TiO3 (P6_322, #182), using the IrO3 cell parameters | PBEsol+SOC (remark: doubtful: the run may have ended in a false, metastable or unconverged electronic or spin state) | magnetic moment per atom: 0.00 Bohr magnetons per atom
Cr5Pt (Cmmm, #65) | GGA-PBEsol (remark: doubtful) | magnetic moment per atom: 0.51 Bohr magnetons per atom
Sc5Cr (Cmmm) | AM05 (remark: not the ground state) | magnetic moment per atom: 0.57 Bohr magnetons per atom
CrRh4CuGa2 (P4/mmm, #123) | r2SCAN+rVV10 | magnetic moment per atom: 0.00 Bohr magnetons per atom
GdTeSe2O (P4/nmm) | HSE06 hybrid DFT | magnetic moment per atom: 1.40 Bohr magnetons per atom
Co2Ni2GeSi (P4mm, #99) | PBEsol+SOC | magnetic moment per atom: 0.14 Bohr magnetons per atom
VSi4C5 (P3m1, #156) | vdW-DF-cx | magnetic moment per atom: 0.06 Bohr magnetons per atom
Mo2ZrS3Te3 (P3m1, #156), using the Hf2ZrS3Te3 cell parameters | DFT-LDA | magnetic moment per atom: 0.00 Bohr magnetons per atom
MnScAlS2Se2 (P1, #1) | DFT-LDA | magnetic moment per atom: 0.71 Bohr magnetons per atom
CoNiMn2 (P4/mmm) | HSE06 hybrid DFT | magnetic moment per atom: 2.35 Bohr magnetons per atom
CrMn2Ni (Fm-3m, #225), +1.2% (001) biaxial strain | optPBE-vdW (remark: doubtful) | magnetic moment per atom: 1.06 Bohr magnetons per atom
1T-vanadium disulfide, +1.12% shear, axes [11-20] and [0001] | HSE06+D3(BJ) | magnetic moment per atom: 0.33 Bohr magnetons per atom
Mn6SiGe2 (P-62m) | HSE06 hybrid DFT | magnetic moment per atom: 2.52 Bohr magnetons per atom
Pr2Sn2O5S2 (I4/mmm), on the lattice of Pr2Ti2O5S2 | MS0 | magnetic moment per atom: 0.36 Bohr magnetons per atom
ilmenite-type MnNiO3, -2% (0001) biaxial strain | HSE06 hybrid DFT | magnetic moment per atom: 0.20 Bohr magnetons per atom [experiment: unstrained MnNiO3 (R-3): saturation moment per atom = 0.152 μB (0 K)]
Heusler MnCo2Sn, +3% axial strain along [110] at fixed cross-section | OFR2 | magnetic moment per atom: 1.27 Bohr magnetons per atom [experiment: unstrained MnCo2Sn (Fm-3m): saturation moment per atom = 1.27 μB (saturation magnetisation)]